Calculated properties

Compound	Space group	Case	Theory	Remark	Result	observed
RbHfSe2	R-3m	-	r²SCAN+rVV10, from the Fermi surface	-	average plasma frequency ω_p 3.72 eV	-
SrSnTeO6	P312	-	a calculation of effective masses (r²SCAN on HSE06's structure, without spin-orbit coupling)	-	mean hole effective mass m_h* 6.77 m0; DOS effective mass of electrons m_de 0.44 m0; electron effective mass in the lightest direction 0.40 m0; heaviest principal electron mass 0.57 m0; splitting between the lowest and next conduction bands at the conduction band minimum 3.18 eV; hole density-of-states effective mass 10.02 m0	-
BaMg2CoH8	Pmmm	wavelength: 633, thickness: 10	r2SCAN	-	CIELAB b* 3; C* 7; flat-surface absorptance averaged over the solar spectrum 61 %; light transmittance τ_v of a layer of thickness 10 nm under daylight illumination 89 %; hyperbolic bandwidth 0.28 eV; reflectance difference between polarizations at 633 nm 12 points	-
Ni2BiTe	P-6m2	-	r2SCAN	-	net magnetization 0.00 μB per atom	-
RbTlWO4	C2/c	-	r2SCAN	-	volume 20.3 Å³/atom	-
ordered K0.5Na0.5H	P6_3/mmc	-	r²SCAN+rVV10	-	ρ_calc 1.52 g/cc; crystal binding energy relative to isolated atoms 1.95 eV/atom	-
ThBeBH	P3m1	-	r2SCAN	-	volume 12.5 Å³/atom	-
Rh2As	Fm-3m	-	r2SCAN	-	ρ(300 K) for 8 nm × 8 nm wire from r2SCAN 17.9 uOhm cm	-
CsCu2S2	I4/mcm	-	r²SCAN+rVV10	-	theoretical bandgap energy 0.00 eV	-
tI32-BaGe3	-	-	r²SCAN, for the best-conducting or the mean polarisation	-	energy ħω_pl of the lowest plasma resonance (highest-conductivity or mean polarisation) 12.55 eV	-
LiCaN	Pnma	-	r2SCAN	-	maximum eigenvalue of the hole effective-mass tensor 10.05 m0; energy separation between the highest and second-highest valence bands at the VBM k-point 0.26 eV; minimum CB to CB+1 separation ΔE_min around the CBM 0.68 eV; smallest separation ΔE_min to the next band for near-edge hole states 0.03 eV; average effective mass of the heavier carrier 2.77 m0	-
Hf7O10F8	P2/m	-	HSE06	without LO-TO splitting	top zone-centre optical mode 898 1/cm	-
SrSnSb2	P4/mmm	-	r²SCAN+rVV10	-	volume 28.6 Å³/atom	-
TlCu3Te3	Fmmm	-	a learned potential, Reuss's bound at 300 K, on a structure that the potential relaxed and DFT didn't	-	Reuss bulk modulus at room temperature from a machine-learning interatomic potential 32.1 GPa	-
cubic perovskite CsNbO3	-	-	r2SCAN	-	clamped-ion dielectric permittivity ε(∞) 6.70	-
SrHg3Bi	Cm	-	r2SCAN	-	volume 30.0 Å³/atom	-
NbNiGa	Cmcm	-	r2SCAN	-	ρ_calc 8.80 g/cc; crystal binding energy relative to isolated atoms 5.06 eV/atom; electronic DOS g(E_F) 0.64 per eV per atom	-
Hg2Ta2O7	Fd-3m	-	r2SCAN	-	clamped-ion dielectric permittivity ε(∞) 6.14	-
NaSi2N3	Cmc2_1	-	r2SCAN	-	formation energy -1.22 eV/atom	-
SrAg2Bi2	P4/nmm	-	r²SCAN, from the Fermi surface	-	average plasma frequency ω_p 4.12 eV	-
Ba2ZnTeO6	Fm-3m	-	HSE06	-	theoretical bandgap energy 2.75 eV	Ba2ZnTeO6 (12-layer polytype, R-3m): band gap 3.52 eV (powder, UV-visible absorption)
LuSeCl	P21/m	-	PBE	without LO-TO splitting	top zone-centre optical mode 205 1/cm	-
RaMg2N2	I4/mcm	-	r2SCAN	-	net magnetization 0.00 μB per atom	-
BiPtBr	P4/nmm	-	PBEsol	-	Allen–Dynes logarithmic average frequency 6.9 meV; λ_L (clean limit) 71 nm; ξ_0 (clean limit) 401 nm; Fermi-surface variation of the superconducting energy gap Δ 88 %; λ⟨ω²⟩ 42 meV²	-
BaSiTeO6	P312	-	r2SCAN	-	formation energy -2.29 eV/atom	-
BaGe2Te2F2	R3m	-	r²SCAN+rVV10	-	volume 25.4 Å³/atom	-
Cu2HgSe2	P-4m2	-	r²SCAN+rVV10	-	formation energy -0.09 eV/atom	-
Na2BaTi2N4	I4_1/acd	-	r2SCAN	-	formation energy -1.14 eV/atom	-
VW2B4	Immm	-	r2SCAN	-	hyperbolic bandwidth 0.00 eV; C* 7; CIELAB L* 81; a* 1; CIELAB b* 7; lowest plasma energy E_p over electric-field directions 4.25 eV	-
Na2TeI2Cl4	C2/m	-	r²SCAN+rVV10	-	frequency of the lowest Γ-point optical mode 37 1/cm; ω_max(Γ) with LO–TO splitting 277 1/cm	-
MoCoP2	P63/mmc	-	phonons alone in r²SCAN, at 300 K	-	r2SCAN electron mean free path at room temperature 5.0 nm	-
BaSi6	C2/m	-	r²SCAN+rVV10, from the Fermi surface	-	average plasma frequency ω_p 1.25 eV	-